Simulation summary

## MgZnF4 (Cmmm)
HSE06@PBE results
computed smallest direct gap: 7.780 eV

## orthorhombic HfP2S6 (No. 43), under biaxial strain of -1% in the (001) plane
TPSS results
hole mass (harmonic mean over directions): 1.599 m_e

## trigonal Nb3Ti3C4 (No. 164), at a pressure of 5 GPa
revTPSS results
density of states within about 0.2 eV of the Fermi level: 0.401 states/eV per atom

## Hf4RuN5 (I4/mmm)
PET-MAD-S 1.6 (machine-learned potential) results
remark: without LO-TO splitting
highest zone-center phonon: 635 cm⁻¹

## zinc-blende CdTe (F-43m), -0.75% biaxial strain in the (001) plane
Stillinger-Weber (force field) results
volume: 34.1 Å³ per atom
experiment: unstrained CdTe (F-43m): volume 34.01 Å³/atom (diffraction)

## trigonal PbSiGe2 (No. 156), under biaxial strain of +1.6% in the (0001) plane
PET-OMAD-S (machine-learned potential) results
volume: 26.6 Å³ per atom

## cubic Co (No. 229)
r²SCAN+rVV10 results
volume: 10.9 Å³ per atom
experiment: Co (Fm-3m): volume 11.13 Å³/atom (diffraction)

## NiFe (R-3m)
r2SCAN results
magnetic moment: 1.75 μB per atom
experiment: Fe0.5Ni0.5 (alloy, Fm-3m): saturation moment per atom 1.56 μB (single crystal, 300 K, disordered, volume magnetization)

## hexagonal Pb3CuZr5 (No. 193), at a pressure of 2 GPa
EAM (force field) results
remark: doubtful: it relaxed to a cell whose proportions differ from the given one's by over 8%; without LO-TO splitting
highest zone-center phonon: 229 cm⁻¹

## trigonal ordered Sn0.875Si0.125 (No. 156)
r²SCAN+D3(BJ)-ATM results
volume: 32.9 Å³ per atom

## SnSi2O6 (C222), +1.2% uniaxial strain along [010]
HSE06@PBE results
computed smallest direct gap: 5.131 eV

## trigonal Ta2ZrGe3 (No. 164)
MACE-MPA-0 (machine-learned potential) results
remark: without LO-TO splitting
highest zone-center phonon: 225 cm⁻¹

## monoclinic ordered Mg0.5Zn0.5O (No. 8), Cm atomic arrangement with 56% mixed pairs
PBEsol results
formation energy: -2.10 eV per atom

## tetragonal GaInSeTe (No. 127)
PBEsol results
remark: doubtful: it includes the strain energy of another functional's geometry
formation energy: -0.34 eV per atom

## orthorhombic SnTi2Ba3O9 (No. 25)
MACE-MPA-0+D3(BJ) (machine-learned potential) results
volume: 13.5 Å³ per atom

## Li4Ni3AlO8 (R-3m)
PBE+U results
formation energy: -1.89 eV per atom